Within DFT-HSE06, Mg2CdTe3 (magnesium cadmium telluride) in Cc is found to have a calculated bandgap of 2.7 eV.
Within DFT-HSE06, Hf3SnO8 (hafnium tin oxide) in P2 is found to have a calculated bandgap of 5.5 eV.
Within r2SCANh, Sr8HgSn7O24 (strontium mercury tin oxide) in P-1 is found to have a calculated bandgap of 1.5 eV.
F6 Ge1 Ti1 in R3 was studied in DFT-r2SCAN, where its calculated bandgap equals 3.9 eV.
Al2 Mg1 O24 Si10 in P1 was studied in DFT-HSE06, where its calculated bandgap equals 6.3 eV.
Within HSEsol, Pb31PdSe32 (lead palladium selenide) in C2/m is found to have a calculated bandgap of 0.5 eV.
Na2GaAlTe4 in I-42m was studied in G0W0 with spin-orbit coupling, where its calculated bandgap equals 1.8 eV.
Within G0W0 with spin-orbit coupling, sodium metastannate in C2/c is found to have a calculated bandgap of 5.3 eV. In experiments on it, the band gap is 4.2 eV (powder, diffuse reflectance at room temperature).